{"formula": "SrCaGe", "sg": "Pnma", "xc": "HSE06@PBE", "theoretical energy band gap [eV]": 0.86}
{"formula": "B2NP(11-20) surface", "sg": "R3m", "case": "d_slab = 7.3 Å", "xc": "DFT-HSE06", "theoretical energy band gap [eV]": 1.11}
{"formula": "3C-SiC", "sg": "F-43m", "xc": "DFT-PBE", "theoretical energy band gap [eV]": 1.39, "observed": "band gap 2.39 eV (cubic, 300 K)"}
{"formula": "awaruite (Ni3Fe)", "case": "(1 1 1) surface, d_slab = 8.1 Å", "xc": "PW91", "theoretical energy band gap [eV]": 0.00}
{"formula": "ordered Hf0.75Zr0.25Se2", "sg": "C2/m", "xc": "r2SCAN+D3(BJ)", "theoretical energy band gap [eV]": 0.74}
{"formula": "Ga4Al2SbP2N3", "sg": "Pm", "xc": "DFT-PBEsol", "theoretical energy band gap [eV]": 0.00}
{"formula": "GaBAsN", "sg": "Cm", "xc": "PBE0", "theoretical energy band gap [eV]": 2.46}
{"formula": "GeSi2(11-20) surface", "sg": "P3m1", "case": "hydrogen-terminated film, 7.8 Å thick", "xc": "HSEsol", "theoretical energy band gap [eV]": 1.81}
{"formula": "Hg3S2Te", "sg": "P3m1", "xc": "SCAN", "theoretical energy band gap [eV]": 0.00}
{"formula": "InAlSbAs", "sg": "Pmm2", "xc": "DFT-PBE", "remark": "doubtful: the gap is so narrow that the bands may be crossed or inverted", "theoretical energy band gap [eV]": 0.05}
{"formula": "NiSnAs2", "sg": "R3m", "xc": "optB88-vdW", "theoretical energy band gap [eV]": 0.00}
{"formula": "Li3AgCl4", "sg": "R-3m", "xc": "DFT-PBE", "theoretical energy band gap [eV]": 3.30}
{"formula": "LaCo2Ge", "sg": "R-3m", "xc": "PW91", "theoretical energy band gap [eV]": 0.00}
{"formula": "Te2MoO9", "sg": "Cmmm", "xc": "DFT-PBE", "theoretical energy band gap [eV]": 0.00}
{"formula": "ordered CdSe0.4Te0.6(1 0 0) surface", "sg": "I-4m2", "case": "d_slab = 6.7 Å", "xc": "PBEsol+D3", "theoretical energy band gap [eV]": 1.40, "observed": "bulk CdSe0.4Te0.6 (alloy): band gap 1.32 eV (minimum of gap versus composition)"}
{"formula": "Cd2ZnSeTe2(0 1 0) surface", "sg": "Imm2", "case": "d_slab = 6.5 Å", "xc": "PBE0@PBE", "theoretical energy band gap [eV]": 2.68}
{"formula": "Al7InP6As2", "sg": "C2", "xc": "HSEsol", "theoretical energy band gap [eV]": 2.18}
{"formula": "PtNiSi", "sg": "I-4m2", "case": "(100) surface, 3.9 Å film", "xc": "DFT-r2SCAN", "theoretical energy band gap [eV]": 0.00, "observed": "bulk PtNiSi (P-62m): band gap 0 eV (metallic, no gap)"}
{"formula": "ordered ZnSe0.2Te0.8(1 0 0) surface", "sg": "I-4", "case": "d_slab = 4.7 Å", "xc": "HSE06@PBE", "theoretical energy band gap [eV]": 2.79}
{"formula": "ordered Zn0.5Cd0.5O", "sg": "P4/mmm", "xc": "DFT-r2SCAN", "theoretical energy band gap [eV]": 0.00}
{"formula": "H2P2ZrO6", "sg": "P-3m1", "case": "sheet, 2 layers", "xc": "PBE+D3(BJ)", "theoretical energy band gap [eV]": 4.32}
{"formula": "MgCdZnO3", "sg": "P3m1", "xc": "PBE+D3(BJ)", "theoretical energy band gap [eV]": 1.13}
{"formula": "ordered Si0.5Ge0.25Sn0.25(11-20) surface", "sg": "R3m", "case": "hydrogen-terminated film, 6.1 Å thick", "xc": "DFT-HSE06", "theoretical energy band gap [eV]": 2.14}
{"formula": "LiSi2N3(1 1 0) surface", "sg": "Cmc21", "case": "d_slab = 13.8 Å", "xc": "DFT-PBE", "theoretical energy band gap [eV]": 3.70, "observed": "bulk LiSi2N3 (Cmc21): band gap 6.4 eV (powder)"}
{"formula": "HfO2(1 0 0) surface", "sg": "P42/nmc", "case": "d_slab = 5.4 Å", "xc": "HSE03", "theoretical energy band gap [eV]": 3.69, "observed": "bulk HfO2 (phase not stated): band gap 5.9 eV"}
{"formula": "alpha-GeTe(11-20) surface", "sg": "R3m", "case": "d_slab = 12.5 Å", "xc": "HSE06@PBE", "theoretical energy band gap [eV]": 0.97, "observed": "bulk GeTe (R3m): optical gap 0.5 eV"}
{"formula": "VCrO2Cl2", "sg": "Pmm2", "xc": "rev-vdW-DF2", "theoretical energy band gap [eV]": 0.00}
{"formula": "AuAlTe2", "sg": "R3m", "xc": "vdW-DF-cx", "theoretical energy band gap [eV]": 0.00}
{"formula": "Ga2Al2SiO8(0 0 1) surface", "sg": "C2/m", "case": "d_slab = 7.5 Å", "xc": "DFT-PBEsol", "theoretical energy band gap [eV]": 1.39}
{"formula": "Be3ZnO4", "sg": "Amm2", "xc": "PBE0@PBE", "theoretical energy band gap [eV]": 6.23}
{"formula": "Sc2GaN3", "sg": "I4/mmm", "xc": "DFT-HSE06", "theoretical energy band gap [eV]": 1.49}
{"formula": "ordered Si0.5Ge0.5(0 1 0) surface", "sg": "Ama2", "case": "hydrogen-terminated film, 5.5 Å thick", "xc": "PBE0@PBE", "theoretical energy band gap [eV]": 3.33, "observed": "Si0.5Ge0.5 (alloy, amorphous): optical gap 1.45 eV (film, hydrogenated a-Si,Ge:H, about 50 at.% Ge, glow discharge, Tauc plot)"}